{"compound": "2H-CuGaO2", "space_group": "P63/mmc", "system": "-0.8% biaxial strain in the (0001) plane", "method": "AM05", "atomic volume [Å^3/atom]": 10.9, "measured": "unstrained CuGaO2 (R-3m): volume = 11.32 Å³/atom (diffraction)"}